Calculated properties

Formula	Space group	System	measured	Functional	Remark	Result
AlB₃N₂Sb₂	Cm, #8	-	-	r2SCAN	-	ρ 5.250 g cm⁻³; mean nearest-neighbour distance 1.782 Å; a-axis length 12.77 Å; b-axis lattice constant 2.798 Å; unit cell dimension c 6.587 Å; lattice parameter β (conventional cell) 117.2 deg
double perovskite WMgBa₂O₆	-	-4.5% [001] uniaxial strain	-	MACE-MPA-0 (machine-learned potential)	-	softest optical mode frequency at q = 0 (negative if unstable) 96.85 1/cm
CuZn6O7	Imm2	-	-	PBE	-	maximum local spin moment 0.553 μB
NbSF₂	P4/mmm, #123	(001) in-plane biaxial strain of -4.5%	-	MS2	-	calculated band gap Eg 0.00 eV
full-Heusler SnTiRu₂	-	-	-	r2SCAN	-	Poisson's ratio (Voigt–Reuss–Hill average) 0.276; vL (polycrystal) 6.234 km/s; transverse sound velocity vt of the polycrystalline aggregate 3.467 km/s; Debye temperature ΘD from the average sound velocity 463.1 K
CdHgCa2S4	P3m1	-	-	r2SCAN	without LO-TO splitting	highest phonon wavenumber at q = 0 (without LO–TO splitting) 329 1/cm
AuHgPbP2	Cm	-	-	PBEsol	-	calculated band gap Eg 0.00 eV
SnSiGe₂O₈	C2/m, #12	C2/m atomic arrangement with 67% mixed pairs	-	rigid-ion Morse (force field)	-	volume 9.7 Å^3/atom
V₂Cs₄S₅	Cm, #8	(010) in-plane biaxial strain of -1.6%	-	PBEsol	doubtful	near-Fermi-level density of states (DOS, window half-width ≈ 0.4 eV) 0.363 states/eV per atom; spin polarization near the Fermi level 91.45 %
BaMg2P2	P-3m1	+2.25% biaxial strain in the (0001) plane	-	PBEsol	-	softest optical mode frequency at q = 0 (negative if unstable) 106.2 1/cm; average ε∞ 8.530; static refractive index n(0) averaged over directions 2.921
ZrSiO₄	Cmmm, #65	-	ZrSiO4 (I41/amd): volume 10.95 Å³/atom (diffraction)	rigid-ion Morse (force field)	doubtful: it relaxed to a cell whose proportions differ from the given one's by over 8%	volume 10.5 Å^3/atom
AgRbGeF₆	P3m1, #156	-	-	HSE06@PBE	-	calculated lowest direct band-gap energy E_dir 5.092 eV
CdI₂	-	two-dimensional structure, both in-plane lattice constants changed by -0.8%	-	PET-MAD-S 1.6+D3(BJ) (machine-learned potential)	-	ΔE vs. the undeformed cell 0.741 meV atom⁻¹; mean in-plane stress (σxx + σyy)/2 (negative in compression) -0.292 N/m
InSb₄AlN₆	P3m1, #156	same cell size and shape as InGa₄AlN₆	-	PBEsol	-	mean nearest-neighbour distance 1.942 Å; average of the 4 shortest interatomic distances from the Sb site 2.157 Å
cubic AlN	F4̄3m, #216	-	AlN (wurtzite, P63mc): bulk modulus 210 GPa (derived from measured elastic constants)	r2SCAN	-	bulk modulus B0 213 GPa
chalcopyrite MgSiP₂	I4̄2d, #122	-	-	PBE	-	static dielectric constant κ 11.1
Al₄NiCu₂Ir	Pmm2, #25	-	-	LDA	doubtful: it includes the strain energy of another functional's geometry	formation energy from the elements -0.53 eV per atom
CsCl-type RuTi	-	-	-	r2SCAN	-	near-Fermi-level density of states (DOS, window half-width ≈ 0.2 eV) 0.241 states/eV per atom
rock-salt HfN	-	-	volume 11.53 Å³/atom (diffraction)	PBEsol	-	volume 11.4 Å^3/atom
Pt₂NbTe₆	C2/m, #12	-	-	LDA	-	near-Fermi-level density of states (DOS, window half-width ≈ 0.2 eV) 0.738 states/eV per atom
Ga₂Ca	P6/mmm, #191	-	-	MS2	-	volume 22.0 Å^3/atom
AlAgS₂	P3m1, #156	+2% [11̄00] uniaxial strain	unstrained AlAgS2 (I-42d): band gap 3.19 eV (single crystal, 300 K, thermoreflectance)	PBE0@PBE	-	calculated band gap Eg 3.53 eV
CuAu-ordered Ga2AsSb	P-4m2	+4.5% uniaxial strain along [001]	unstrained GaAs0.5Sb0.5 (alloy, F-43m): band gap 0.81 eV	r²SCAN+rVV10	-	calculated band gap Eg 0.00 eV
MnMg₃Cs₄F₁₂	R3̄m, #166	-	-	r2SCAN	-	net magnetic moment μ 0.25 Bohr magnetons per atom
bct Sn	I4/mmm	-	Sn (phase not stated): Debye temperature 200 K (metallic tin)	PBEsol	-	Debye temperature ΘD from the average sound velocity 150.8 K
wurtzite InSb	P6₃mc, #186	-	InSb (F-43m): volume 33.85 Å³/atom (diffraction)	MS2	-	volume 34.3 Å^3/atom
Fe₂Mn	Fmmm, #69	-	-	AM05	-	net magnetic moment μ 1.73 Bohr magnetons per atom
Ge₂Ga₂O₅	P3̄m1, #164	-	-	LDA (VWN)	-	calculated lowest direct band-gap energy E_dir 0.914 eV
WHfSiGe	Pmmm, #47	-	-	PBE	without LO-TO splitting	highest phonon wavenumber at q = 0 (without LO–TO splitting) 282 1/cm
cubic SnSrO₃	Pm3̄m, #221	pressure: 2.5 GPa	SnSrO3 (Pnma) at ambient pressure: band gap 3.9 eV (powder, 295 K, UV-Vis-NIR reflectance)	GLLB-SC	-	calculated band gap Eg 3.82 eV
NiO	-	two-dimensional structure, uniaxially strained in-plane by -1.2%, normal to a shortest lattice vector	-	rigid-ion Morse (force field)	-	ΔE vs. the undeformed cell -16.53 meV atom⁻¹; uniaxial stress (tension positive) 0.763 N/m
bromellite (BeO)	-	-	a = 2.698, c = 4.377 Å (bromellite (zincite type), 299 K, X-ray diffraction), density 3.025 g/cm³ (wurtzite, single crystal)	PBEsol	-	a-axis length 2.696 Å; unit cell dimension c 4.378 Å; ρ 3.014 g cm⁻³; mean nearest-neighbour distance 1.646 Å